When InAl3P4 (I-42m) is calculated with GFN1-xTB (tight binding), the volume is 22.6 Å³ per atom.

When substitutional titanium on the zirconium site in tetragonal ZrO2 (1 out of 8) is calculated with PBEsol (remark: doubtful: the cells may differ in a second way, such as a distortion that only some of them made, so their differences needn't come from the stated change), the calculated widest band gap in the vicinity of the Fermi level is 3.536 eV and the calculated HOMO-LUMO energy gap ΔE_HL is 3.536 eV. In experiments on undoped ZrO2 (tetragonal, P42/nmc), the band gap is 5.8 eV.

When a (110) film of GaCo (about 12 Å thick, with Hf for the outermost Ga) is calculated with revPBE, the work function Φ is 3.64 eV.

We ran PW91 on ScAlO3 (R3c) and found that its CBM effective mass is 3.24 m_0.

We ran MACE-MPA-0 (machine-learned potential) on ZrTi2FeNi2 (P21/m) (remark: doubtful) and found that its bulk modulus K is 139 GPa.

We ran LDA on the (110) surface of MgLiSn (F-43m) (4.5 Å film) and found that its DOS within ~0.2 eV of E_F is 0.777 states/eV per atom.

We ran PBE+D3(BJ) on neutral antisite sulfur on the selenium sublattice (site 5 of 5) in WMo3S3Se5 (P3m1) (36-atom supercell) and found that its mean radial displacement of the defect's first coordination shell (positive outward) is -0.034 Å and its largest displacement magnitude among host-lattice atoms is 0.035 Å.

When the (111) surface of Pd (Fm-3m) (13.7 Å film) is calculated with PBE, the surface energy σ is 1.34 J/m^2. Experimentally, Pd (fcc, Fm-3m) has a mean surface energy of 2.1 J/m².

When neutral antisite aluminum on the gallium sublattice (site 1 of 2) in InGaAlAs3 (Pm) (24-atom cell, μ_i = μ_i(pure element)) is calculated with r2SCAN (remark: doubtful: it includes the strain energy of another functional's geometry), the formation enthalpy is -0.37 eV.

When InAlPAs (P3m1) is calculated with PBEsol, the calculated widest band gap in the vicinity of the Fermi level is 0.668 eV and the calculated HOMO-LUMO energy gap ΔE_HL is 0.668 eV.

When TiS (P-6m2) is calculated with MACE-MPA-0 (machine-learned potential), the volume is 15.0 Å³ per atom. When TiS (R-3m) is measured, the volume is 14.86 Å³/atom (diffraction).

We ran PBE on Si8GeC5Sn2 (Cm) and found that its volume is 15.7 Å³ per atom.

When a neutral O vacancy (2-fold site) in HfSnSiGeO8 (I-4m2) (24-atom cell) is calculated with PBEsol, the calculated widest band gap in the vicinity of the Fermi level is 1.128 eV and the calculated HOMO-LUMO energy gap ΔE_HL is 0.581 eV.

We ran WC on the LiH (110) surface (Fm-3m) (thickness t = 8.5 Å) and found that its calculated band gap is 3.06 eV.

We ran PBE on the WMo (010) surface (Cmmm) (thickness t = 13.5 Å) and found that its surface energy σ is 3.03 J/m^2.

When a freestanding sheet of 2H-WS2 (thickness 1 layer) is calculated with vdW-DF-cx, the calculated band gap is 1.89 eV. Measurements on WS2 (P63/mmc) find an optical gap of 2.1 eV (monolayer).

We ran vdW-DF2 on a neutral vacancy on the indium sublattice (site 4 of 4) in In4AsPO10 (P1) (32-atom supercell) (remark: doubtful: the moment doesn't fit the electron count, so bands are partly filled on this k-mesh) and found that its total spin moment per cell is 0.771 Bohr magnetons and its maximum atom-resolved spin moment is 0.203 Bohr magnetons.

When the (001) surface of bcc Fe (Im-3m) (15.6 Å film) is calculated with PBE, the work function Φ is 3.93 eV. In experiments on it, the work function is 4.68 eV (bcc, single crystal, (001) face).

When In6AlGaN8 (Cm) is calculated with HSE06@PBE, the calculated band gap is 1.24 eV.

When TaNb3Sb4 (Pmm2) is calculated with HSE06, the calculated HOMO-LUMO energy gap ΔE_HL is 0.000 eV.

When GaInO3 (R-3) is calculated with PBEsol, the E_f is -1.76 eV per atom.

We ran GFN1-xTB (tight binding) on body-centered tetragonal C and found that its CBM effective mass is 0.59 m_0. In experiments on C (diamond, Fd-3m), the electron mass is 0.386 m_e (single crystal, conductivity, time-resolved cyclotron resonance).

When Ti2CoAl3 (Pmm2) is calculated with PBEsol, the DOS within ~0.4 eV of E_F is 0.798 states/eV per atom, the spin polarization ratio near the Fermi energy is -0.12 % and the maximum atom-resolved spin moment is 0.346 Bohr magnetons.

We ran PBE+D3(BJ) on the wurtzite AlAs (10-10) surface (P63mc) (thickness t = 3.5 Å) (remark: doubtful: it includes the strain energy of another functional's geometry) and found that its surface energy σ is 0.73 J/m^2.